HfZrSe2Te2 [C2/m] by HSE06+D3(BJ) (remark: without LO-TO splitting) → top zone-centre optical mode 243 cm⁻¹
Sc3Li2Zn [P4/mmm] by DFT (r2SCAN) (remark: without LO-TO splitting) → top zone-centre optical mode 371 cm⁻¹
SiC [I212121], external pressure of 10 GPa by DFT (r2SCAN) (remark: without LO-TO splitting) → top zone-centre optical mode 894 cm⁻¹ [experiment: SiC (3-layer polytype, F-43m) at ambient pressure: highest zone-centre phonon = 795 cm⁻¹ (Raman)]
TlF [P4/nmm] by DFT (LDA) (remark: without LO-TO splitting) → top zone-centre optical mode 234 cm⁻¹
Mg3Cu2In [P4/mmm] by hybrid DFT (HSE06) (remark: doubtful: this method may have relaxed the cell to another structure than the given one; without LO-TO splitting) → top zone-centre optical mode 258 cm⁻¹
Ga2Al2B3Sb7 [I-4m2] by PET-OMAD-S (machine-learned potential) (remark: without LO-TO splitting) → top zone-centre optical mode 508 cm⁻¹
FeSi2 [P42/mnm] by DFT-PBEsol (remark: without LO-TO splitting) → top zone-centre optical mode 516 cm⁻¹
B19 TiPd by HSE12 (remark: without LO-TO splitting) → top zone-centre optical mode 248 cm⁻¹
Ir2PdAl3 [P4/mmm] by PET-OMat-S (machine-learned potential) (remark: without LO-TO splitting) → top zone-centre optical mode 399 cm⁻¹
SrCaW2O8 [I-4] by DFT (r2SCAN) (remark: without LO-TO splitting) → top zone-centre optical mode 932 cm⁻¹
Ba3Sn2O7 [Cmmm] by DFT-PBEsol (remark: without LO-TO splitting) → top zone-centre optical mode 680 cm⁻¹
PbBrI [R-3m] by rVV10 (remark: without LO-TO splitting) → top zone-centre optical mode 130 cm⁻¹
Hf2Sn3S10 [P-3m1], shear strain of +3.6% between the [11-20] and [0001] directions by MACE-MPA-0+D3(BJ) (machine-learned potential) (remark: without LO-TO splitting) → top zone-centre optical mode 351 cm⁻¹
Li2KInCl6 [R-3] by MACE-MPA-0 (machine-learned potential) (remark: without LO-TO splitting) → top zone-centre optical mode 309 cm⁻¹
Sb3Se2 [R-3m], biaxial ε∥ = -1.2%, (0001) plane by hybrid DFT (HSE06) (remark: without LO-TO splitting) → top zone-centre optical mode 189 cm⁻¹
SrZn2CdGa [I4mm] by DFT-PBEsol (remark: without LO-TO splitting) → top zone-centre optical mode 189 cm⁻¹
CoCrF6 [R-3], on the lattice of CoWF6 by DFT-PBEsol (remark: without LO-TO splitting) → top zone-centre optical mode 506 cm⁻¹
WRu2Cu [Fm-3m] by HISS (remark: without LO-TO splitting) → top zone-centre optical mode 236 cm⁻¹
Ti2MoAlN2 [Imm2], external pressure of 16 GPa by DFT-PBEsol (remark: without LO-TO splitting) → top zone-centre optical mode 730 cm⁻¹
Y2ZnIn [P4/mmm], [001] axis strained uniaxially by -1.2% by HISS (remark: without LO-TO splitting) → top zone-centre optical mode 166 cm⁻¹
AlP [P42/mnm], biaxial ε∥ = +1.5%, (100) plane by DFT (LDA) (remark: without LO-TO splitting) → top zone-centre optical mode 456 cm⁻¹
Pt5Au [P4/mmm], biaxial ε∥ = -1.2%, (001) plane by SevenNet-0 (machine-learned potential) (remark: without LO-TO splitting) → top zone-centre optical mode 125 cm⁻¹
InBi [P4/nmm], +2.4% (001) biaxial strain, out-of-plane dimension fixed by rev-vdW-DF2 (remark: without LO-TO splitting) → top zone-centre optical mode 105 cm⁻¹
MgY2Zn [P4/mmm] by vdW-DF2 (remark: without LO-TO splitting) → top zone-centre optical mode 208 cm⁻¹